First-principles data

| formula | symmetry | case | lab value | theory | remark | result |
|---|---|---|---|---|---|---|
| Zr2CoCuSn2 | P3m1 | - | - | DFT (PBEsol) | - | calculated density 8.273 g/cm³; average nearest-neighbor distance ⟨dNN⟩ 2.625 Å; cell length a 4.317 Å; unit-cell parameter c 6.746 Å; average first-shell bond length around the Zr site 3.019 Å |
| Hf2Ti5N7 | C2/m | C2/m order with 48% unlike pairs | - | r2SCAN meta-GGA | - | calculated density 8.080 g/cm³; average nearest-neighbor distance ⟨dNN⟩ 2.121 Å; cell length a 9.708 Å; unit-cell edge length b 4.339 Å; unit-cell parameter c 6.847 Å; lattice parameter β (conventional cell) 98.24 ° |
| SbB5N6 | P-6m2 | - | - | PBE+D3(BJ) | - | calculated density 3.056 g/cm³; average nearest-neighbor distance ⟨dNN⟩ 1.641 Å; cell length a 2.843 Å; unit-cell parameter c 20.17 Å; mean distance d_avg of the 3 nearest atoms from the Sb site 1.641 Å |
| perovskite thallium manganese fluoride | - | - | density 6.79 g/cm³ (cubic perovskite), a = 4.253 Å (293 K, powder X-ray diffraction) | DFT (PBE) | not the ground state | calculated density 6.602 g/cm³; average nearest-neighbor distance ⟨dNN⟩ 2.329 Å; cell length a 4.301 Å; mean distance d_avg of the 12 nearest atoms from the Tl site 3.041 Å |
| rutile tungsten dioxide | - | - | WO2 (MoO2 type, monoclinic, P21/c): density 10.82 g/cm³ (X-ray) | DFT (PBE) | - | calculated density 10.55 g/cm³; average nearest-neighbor distance ⟨dNN⟩ 1.984 Å; cell length a 5.006 Å; unit-cell parameter c 2.711 Å; mean distance d_avg of the 6 nearest atoms from the W site 2.037 Å |
| mercurous iodide | P63mc | - | HgI (tetragonal, I4/mmm): density 7.7 g/cm³ (298 K) | r²SCAN+D3(BJ) | - | calculated density 7.079 g/cm³; average nearest-neighbor distance ⟨dNN⟩ 2.947 Å; cell length a 4.244 Å; unit-cell parameter c 9.849 Å; min. NN distance for Hg 2.947 Å |
| ZrNbNi2Si4 | Pmmm | - | - | DFT (PBEsol) | - | calculated density 6.182 g/cm³; average nearest-neighbor distance ⟨dNN⟩ 2.582 Å; cell length a 3.624 Å; unit-cell edge length b 3.678 Å; unit-cell parameter c 8.341 Å; average first-shell bond length around the Ni site 2.705 Å |
| MoSSe | P3m1 | - | MoSSe (P3m1): a = 3.25 Å (film, 1 layer, 13 K, STM height profile) | PBE+D3(BJ) | - | calculated density 6.199 g/cm³; average nearest-neighbor distance ⟨dNN⟩ 2.454 Å; cell length a 3.211 Å; unit-cell parameter c 24.83 Å; mean distance d_avg of the 6 nearest atoms from the Mo site 2.464 Å |
| Nb | Fm-3m | - | Nb (cubic, Im-3m): density 8.57 g/cm³ (298 K) | DFT (PBE) | - | calculated density 8.220 g/cm³; average nearest-neighbor distance ⟨dNN⟩ 2.983 Å; cell length a 4.219 Å; min. NN distance for Nb 2.983 Å |
| BiIn3Se2Te4 | Cm | - | - | PBE+D3(BJ) | - | calculated density 6.970 g/cm³; average nearest-neighbor distance ⟨dNN⟩ 2.911 Å; cell length a 7.278 Å; unit-cell edge length b 4.201 Å; unit-cell parameter c 19.20 Å; lattice parameter β (conventional cell) 97.34 ° |
| LiCu3O2 | R-3m | - | - | DFT (PBEsol) | - | calculated density 5.109 g/cm³; average nearest-neighbor distance ⟨dNN⟩ 1.820 Å; cell length a 5.928 Å; unit-cell parameter c 7.356 Å; mean distance d_avg of the 2 nearest atoms from the Li site 1.812 Å |
| TaNiGe2Si2 | F222 | - | - | DFT (PBE) | - | calculated density 8.150 g/cm³; average nearest-neighbor distance ⟨dNN⟩ 2.700 Å; cell length a 4.718 Å; unit-cell edge length b 8.166 Å; unit-cell parameter c 9.331 Å; mean distance d_avg of the 10 nearest atoms from the Ta site 2.715 Å |